DFT results

We ran LDA on Sr2CoAuN in P4/mmm and found that its calculated bandgap energy is 0.00 eV.

Experiment gives Zr3Co (Cmcm) a volume of 19.83 Å³/atom (diffraction). When Zr3Co in Cmcm is calculated with HSE06, the volume per atom is 19.8 Å3/atom.

When PbCd3Se3Te in Pmm2 (-1.5% biaxial strain in the (010) plane) is calculated with r2SCAN (remark: without LO-TO splitting), the top zone-centre optical mode is 182 1/cm.

Measurements on SrSnO3 (Pnma) find a volume of 13.07 Å³/atom (diffraction). When SrSnO3 (strontium tin oxide) in #12 is calculated with PET-OMat-S (machine-learned potential), the volume per atom is 15.5 Å3/atom.

We ran r²SCAN50 on LiYPtSi in #216 and found that its calculated bandgap energy is 3.13 eV.

When LaPtAsF in #129 is calculated with vdW-DF3-opt2, the DOS within ~0.2 eV of EF is 0.810 states/eV per atom.

We ran LDA on ordered AlP0.4As0.6 in #119 and found that its calculated bandgap energy is 1.37 eV.

We ran PBEsol on La2AgIn3 in #156 (under 1.5 GPa) and found that its volume per atom is 26.0 Å3/atom.

When Pd2Zn3 in R-3m is calculated with LDA, the DOS within ~0.2 eV of EF is 0.195 states/eV per atom.

We ran EAM (force field) on TaAu in #129 (remark: doubtful: it relaxed to a cell whose proportions differ from the given one's by over 8%) and found that its lowest optical phonon frequency at Γ (imaginary shown as negative) is 44.91 1/cm.

We ran PBEsol on VPdGe in #189 (remark: not the ground state) and found that its lowest optical phonon frequency at Γ (imaginary shown as negative) is -102.1 1/cm.

When MgHfAg4 in #65 (under 6 GPa) is calculated with SevenNet-l3i5 (machine-learned potential), the volume per atom is 17.6 Å3/atom.

We ran PBEsol on CoPtSi4 in #166 (remark: without LO-TO splitting) and found that its top zone-centre optical mode is 378 1/cm.

When HfMoN2 in P-6m2 is calculated with BEEF-vdW, the DOS within ~0.4 eV of EF is 0.462 states/eV per atom.

We ran B1WC on Cs2AuBr in R-3m and found that its calculated bandgap energy is 3.72 eV.

When Na2CaMgAs2 in #115 is calculated with PBEsol, the elastic stiffness c33 is 57.11 GPa, the elastic stiffness c44 is 6.57 GPa, the Hill-averaged Poisson ratio is 0.307, the longitudinal wave speed cL in a polycrystal is 4.072 km/s, the vt (polycrystal) is 2.149 km/s and the elastic-constant Debye temperature TD is 242.4 K.